Crystal, Space group, System, Functional, Remark, Result, measured
Eu₄Sb₂O, "I4/mmm, no. 139", -, hybrid DFT (HSE06), -, largest local magnetic moment (spin contribution) 6.731 Bohr magnetons, -
CuMnO2, P-1, -, DFT-PBEsol, -, modulus of rigidity (Hill average) 40.35 GPa; Hill-averaged Young's modulus 109.2 GPa; largest local magnetic moment (spin contribution) 3.474 Bohr magnetons; Poisson's ratio (Hill) 0.353; longitudinal sound velocity v_l (polycrystalline) 5.628 km/s; aggregate shear-wave velocity V_S 2.685 km/s, "ordered moment = 3.03 μB (triclinic low-temperature crednerite (C-1 setting), for Mn, 4 K, neutron powder diffraction)"
C₁₄H₁₆Ag₂N₆O₈, "P1̄, no. 2", at 2 GPa, DFT (LDA), -, atomic volume 9 Å³ per atom, "C14H16Ag2N6O8 (P-1) at ambient pressure: volume = 9.93 Å³/atom (173 K, diffraction)"
In₈Al₂P₈BiSb, "Pm, no. 6", +1% biaxial strain in the (010) plane, DFT-PBEsol, -, atomic volume 27 Å³ per atom, -
RuNi₅Cu₂, "P6̄m2, no. 187", at 10 GPa, DFT-PBEsol, -, electronic density of states near the Fermi level (within about 0.2 eV) 1.558 states/eV per atom; spin polarisation near the Fermi level -63.19 %; largest local magnetic moment (spin contribution) 0.698 Bohr magnetons, -
2H-BaNiO₃, "P6₃/mmc, no. 194", -2% biaxial strain in the (0001) plane, DFT-PBEsol, doubtful: two programs disagree under PBEsol, E_strain 8.252 meV atom⁻¹, -
BaMg6Li2Au2, Amm2, -, DFT (r2SCAN), -, E_f -0.3 eV/atom, -
EuAgTeF, "P4/nmm, no. 129", -, DFT (r2SCAN), -, E_f -2.1 eV/atom, -
Pd₇Al, "Fm3̄m, no. 225", -, GFN1-xTB (tight binding), -, atomic volume 15 Å³ per atom, -
MnRuZnGa, "F4̄3m, no. 216", spins parallel, WC, -, electronic density of states near the Fermi level (within about 0.4 eV) 0.464 states/eV per atom; spin polarisation near the Fermi level -29.24 %; largest local magnetic moment (spin contribution) 3.275 Bohr magnetons, -
La₂Mo₂C₃, "C2/m, no. 12", -1.5% biaxial strain in the (100) plane, DFT (r2SCAN), -, E_strain 4.470 meV atom⁻¹; half-trace of the in-plane stress tensor (compression negative) -2.872 GPa, -
Mo₂S₂SeTe, -, "two-dimensional structure, +1.6% biaxial strain in its plane", MGGAC, -, directional harmonic mean hole mass ⟨1/m_h*⟩⁻¹ 3.067 m₀, -
Ta₅C₄N, "R3̄m, no. 166", -, DFT (r2SCAN), doubtful: two programs disagree under PBEsol, cell length c 38.62 Å, -
FeRh2S4, P-1, on the lattice of FeRh2Se4, DFT-PBEsol, -, avg. NN distance r_NN 2.394 Å; mean distance between the S site and its first-shell neighbors 2.445 Å, -
rutile-type IrO₂, -, -, vdW-DF-C09, -, atomic volume 11 Å³ per atom, volume = 10.68 Å³/atom (diffraction)
CsCN, "Pmmn, no. 59", -, r²SCAN+SOC, -, E_f -0.4 eV/atom, CsCN (Pm-3m): formation enthalpy = -27 kcal/mol (298 K)
ScPd₆Ge₂, "P6̄2m, no. 189", -, DFT (r2SCAN), -, C33 155.1 GPa; C44 52.42 GPa; Poisson's ratio (Hill) 0.374; longitudinal sound velocity v_l (polycrystalline) 4.540 km/s; aggregate shear-wave velocity V_S 2.036 km/s; θ_D from elastic constants 274.6 K, -
Sc₂Ir₂Al, "Immm, no. 71", -, hybrid DFT (HSE06), -, calculated band-gap energy 0.0 eV, -
Ge₂H₆O₂Te, "Cmcm, no. 63", -, HSE03, -, m_e* 0.51 m₀, -
CuGa4AlTe8, P-42m, -, TASK, -, directional harmonic mean hole mass ⟨1/m_h*⟩⁻¹ 0.829 m₀, -
Sc₄RhCo₂Hg, "R3̄m, no. 166", -, DFT-PBEsol, -, electronic density of states near the Fermi level (within about 0.2 eV) 0.639 states/eV per atom; spin polarisation near the Fermi level -4.41 %; largest local magnetic moment (spin contribution) 0.419 Bohr magnetons, -
Gd₆CoTe₂, "P6̄2m, no. 189", -2% uniaxial strain along [0001], MACE-MPA-0 (machine-learned potential), -, E_strain 2.512 meV atom⁻¹; uniaxial tensile stress (negative in compression) -1.502 GPa, -
UAsTe, "P4/nmm, no. 129", +1.5% biaxial strain in the (001) plane, AM05, -, electronic density of states near the Fermi level (within about 0.2 eV) 2.801 states/eV per atom; spin polarisation near the Fermi level 87.11 %; largest local magnetic moment (spin contribution) 2.037 Bohr magnetons; E_strain 3.338 meV atom⁻¹; half-trace of the in-plane stress tensor (compression negative) 1.655 GPa, "unstrained UAsTe (I4/mmm): ordered moment = 1.29 μB (for U, neutron diffraction)"
NbP₂, "C2/m, no. 12", "+3% biaxial strain in the (001) plane, other dimensions held", DFT-PBEsol, -, calculated band-gap energy 0.0 eV, -
CuBC4N4, P-43m, "+2% biaxial strain in the (110) plane, other dimensions held", HSE06+BSE, -, E_B of the lowest-lying direct exciton 1.637 eV; energy of the first bright exciton 3.262 eV; n at 589 nm including e–h interaction 1.898, -
Mo₈Co, "I4/mmm, no. 139", -, DFT (r2SCAN), -, bulk elastic modulus 258 GPa, -
C₄H₇I₂NTe₂, "Cc, no. 9", -, r²SCAN+SOC, doubtful, m_e* 3.41 m₀, -
YTiGe, "I4/mmm, no. 139", -, DFT-PBEsol, -, electronic density of states near the Fermi level (within about 0.2 eV) 1.143 states/eV per atom; spin polarisation near the Fermi level -16.04 %; largest local magnetic moment (spin contribution) 0.648 Bohr magnetons, -
Y₄PAsSb₂, "P2/m, no. 10", on the lattice of Sc4PAsSb2, DFT (r2SCAN), -, avg. NN distance r_NN 2.775 Å; Y-site bond length averaged over the 6 nearest neighbours 2.824 Å, -
CrGa₂As₂, "Ibam, no. 72", on the lattice of CrGa2Sb2, DFT (r2SCAN), -, electronic density of states near the Fermi level (within about 0.2 eV) 0.358 states/eV per atom; spin polarisation near the Fermi level 35.84 %; largest local magnetic moment (spin contribution) 3.216 Bohr magnetons, -
Tl₃MnCl₅, "I4/mcm, no. 140", -, DFT-PBEsol, without LO-TO splitting, top zone-centre optical mode 298 cm⁻¹, -
C₂H₄O₂SSe, "Pc, no. 7", at 1.5 GPa, DFT (LDA), -, directional harmonic mean hole mass ⟨1/m_h*⟩⁻¹ 1.343 m₀, -